Calculated properties

When MgLi2SiSe4 (I-42m) is calculated with hybrid DFT (HSE06), the V/N is 23.4 A^3/atom.
When Ti3Cu7 (C2/m) is calculated with EAM (force field), the V/N is 13.9 A^3/atom.
When C4H4N6S2 (C2/c) (at 8 GPa) is calculated with vdW-DF2, the V/N is 9.6 A^3/atom. In the lab, C4H4N6S2 (C2/c) at ambient pressure shows a volume of 11.82 Å³/atom (293 K, diffraction).
We ran DFT-PBEsol on Y4CoNi3Sn2 (Cm) (-1% biaxial strain in the (010) plane) and found that its V/N is 19.4 A^3/atom.
We ran HSEsol on ordered Ba0.5Sr0.5Cd (R3m) and found that its V/N is 41.3 A^3/atom.
When In4PbGe3Te4 (Pm) (+0.75% biaxial strain in the (001) plane) is calculated with r2SCAN+D3(BJ), the V/N is 33.1 A^3/atom.
When Nb3Cr5 (Im-3m) is calculated with DFT (r2SCAN), the V/N is 13.9 A^3/atom.
When 1T-NbS2 (P-3m1) (at 1 GPa) is calculated with rev-vdW-DF2, the V/N is 18.8 A^3/atom.